DFT (PBE) gives hexagonal LiZnSb a volume of 21 Å³/atom. PBE+D3(BJ)+SOC gives SnO (Pmn2_1, orthorhombic) (remark: doubtful: it relaxed to a cell whose proportions differ from the given one's by over 8%) a calculated band gap of 1.1 eV. In the lab, SnO (P4/nmm) shows a band gap of 0.7 eV. optB88-vdW gives 2H-WS2 a volume of 18 Å³/atom. In the lab, WS2 (P63/mmc) shows a volume of 17.68 Å³/atom (diffraction). MACE-MPA-0 (machine-learned potential) predicts that GeZrO3 (Pm-3m, cubic) has a volume of 14 Å³/atom. PBE+D3(BJ) gives Sr2CoO2Br2 (I4/mmm, tetragonal) a formation energy of -2.1 eV/atom. DFT (PBEsol) predicts that GeGa2Sb2Te7 (P-3m1, trigonal) (remark: doubtful) has a density of states within about 0.4 eV of the Fermi level of 0.288 states/eV per atom. DFT (r2SCAN) predicts that ordered Ge0.5SiSn0.5C (Cm, monoclinic) has a volume of 15 Å³/atom. PET-MAD-S 1.6 (machine-learned potential) predicts that Sc2AlGaSiO8 (Cm, monoclinic) has a volume of 10 Å³/atom.